| compound | symmetry | case | method | calculated band gap [eV] | experiment |
|---|---|---|---|---|---|
| KAlO2 | Fd-3m | on the lattice of RbAlO2 | HSE06@PBE | 4.44 | - |
| CdAg2GeSe4 | C2 | - | PBEsol0 | 1.67 | - |
| MoWSeTe3 | P3m1 | (0001) plane strained biaxially by -2.4%, remaining dimensions unchanged | GGA-PBE | 0.60 | - |
| Zr2TiHfO8 | Immm | at the lattice parameters of HfTiGe2O8 | B3LYP | 4.81 | - |
| Ge2SeS | Pmc2_1 | -1.2% biaxial strain parallel to (001) | rev-vdW-DF2 | 0.67 | unstrained Ge2SeS (alloy, Pnma): band gap 1.38 eV (polarised absorption and photoreflectance) |
| FeMnLaGe2 | I-4m2 | [110] axis strained uniaxially by +4.5% | RPBE | 0.00 | - |
| InScN2 | C2/m | - | LAK | 2.13 | - |
| yttrium palladium bismuthide | F-43m | at the lattice parameters of YNiBi | revPBE | 0.17 | unstrained YPdBi (F-43m): band gap 0.1 eV (4.6 K, scanning tunnelling spectroscopy) |